{"compound": "strontium monoxide", "space_group": "Fm-3m", "system": "same cell size and shape as BaO", "method": "GW (G0W0@PBE)", "computed smallest valence-to-conduction band gap at the same k-point [eV]": 3.650, "expt.": "unstrained SrO (NaCl type, Fm-3m): smallest direct gap = 5.79 eV (single crystal, 2 K, direct gap at X point)"}
{"compound": "CaCdMo2O8", "space_group": "I-4", "system": "under biaxial strain of +1% in the (100) plane", "method": "SevenNet-l3i5 (machine-learned potential)", "elastic strain energy [meV atom⁻¹]": 0.965, "average in-plane stress (tensile positive) [GPa]": 1.149}
{"compound": "alpha-quartz silicon(IV) oxide", "system": "under biaxial strain of +2.4% in the (0001) plane", "method": "revPBE", "computed smallest valence-to-conduction band gap at the same k-point [eV]": 6.178, "expt.": "unstrained SiO2 (P42/mnm): optical gap = 8.75 eV (single crystal, 290 K, optical absorption threshold)"}
{"compound": "VW2N3", "space_group": "Amm2", "system": "+6.75% shear strain between [010] and [100]", "method": "PET-MAD-S 1.6 (machine-learned potential)", "elastic strain energy [meV atom⁻¹]": 19.42, "τ [GPa]": 9.657}